Computed values

crystal & symmetry & case & theory & remark & net magnetic moment [μB/atom] & observed \\
\hline
O'3-sodium nickel dioxide & C2/m & -3.6% (001) biaxial strain & LDA & - & 0.25 & - \\
ordered Ta0.5Nb0.5MnRu2 & R-3m & -2% (0001) biaxial strain & PBE & - & 1.01 & - \\
Ni2Pd & Immm & - & PBE & - & 0.56 & - \\
RuMnS4 & Cmmm & - & PBEsol & not the ground state & 0.33 & - \\
FeSi-type manganese silicide & - & -0.5% (001) biaxial strain & PBEsol & - & 0.48 & unstrained MnSi (cubic B20, P213): saturation moment per atom = 0.2 μB (single crystal, SQUID magnetometry) \\
CoCuTi2 & P4/mmm & - & PBEsol & - & 0.10 & - \\
tetrataenite (FeNi) & - & +1% (001) biaxial strain & PW91 & - & 1.64 & unstrained FeNi (alloy, Fm-3m): saturation moment per atom = 1.64 μB (magnetic induction) \\
Be15Zr6Co8 & Fm-3m & - & PBE & - & 0.00 & - \\